DFT results

[LDA] rhombohedral BaTiO3 (R3m), -3% uniaxial strain along [0001]: volume = 12.2 Å³/atom; vs observed: unstrained BaTiO3 (R3m): volume 12.84 Å³/atom (diffraction)
[PBEsol] antifluorite Li₂Te (Fm3̄m): volume = 22.3 Å³/atom; vs observed: volume 22.93 Å³/atom (diffraction)
[PBE] Ga3N2P (P3m1): volume = 14.9 Å³/atom
[PET-OMAD-S (machine-learned potential)] Al2PN (R3m): volume = 14.9 Å³/atom
[LAK] zinc-blende CdTe (F-43m), -1% biaxial strain in the (001) plane: volume = 37.3 Å³/atom; vs observed: unstrained CdTe (F-43m): volume 34.01 Å³/atom (diffraction)
[r2SCAN] B2 ZrRu (Pm-3m): volume = 17.3 Å³/atom; vs observed: volume 17.21 Å³/atom (diffraction)
[PBEsol] Ni-Cu compound NiCu₃ (Pm3̄m): volume = 11.0 Å³/atom
[r2SCAN] niobium tungsten silicide NbWSi₄ (P4/mmm): volume = 14.0 Å³/atom
[PBEsol] zirconium nickel silicide ZrNi₂Si₂ (Fmmm): volume = 13.4 Å³/atom; vs observed: ZrNi2Si2 (I4/mmm): volume 13.61 Å³/atom (diffraction)
[PBEsol] Ga3 P4 Sb1 (I4̄2m): volume = 22.2 Å³/atom
[LDA] As1 Ga1 In2 P2 (I4̄m2): volume = 23.8 Å³/atom
[r2SCAN+rVV10] cubic perovskite KMgF₃, (001) plane strained biaxially by +2.4%: volume = 12.8 Å³/atom; vs observed: unstrained KMgF3 (Pm-3m): volume 12.67 Å³/atom (diffraction)
[LAK] CdHgTe2 (P3m1): volume = 37.8 Å³/atom
[PET-OMat-S (machine-learned potential)] C1 Si1 (P3m1), (0001) plane strained biaxially by -0.75%: volume = 10.8 Å³/atom; vs observed: unstrained C1 Si1 (R3m): volume 10.36 Å³/atom (diffraction)
[PBE] ordered GeS₀.₅Te₀.₅ (R3̄m): volume = 23.5 Å³/atom
[PBE] Au (Fm3̄m): volume = 18.2 Å³/atom; vs observed: volume 16.88 Å³/atom (293 K, diffraction)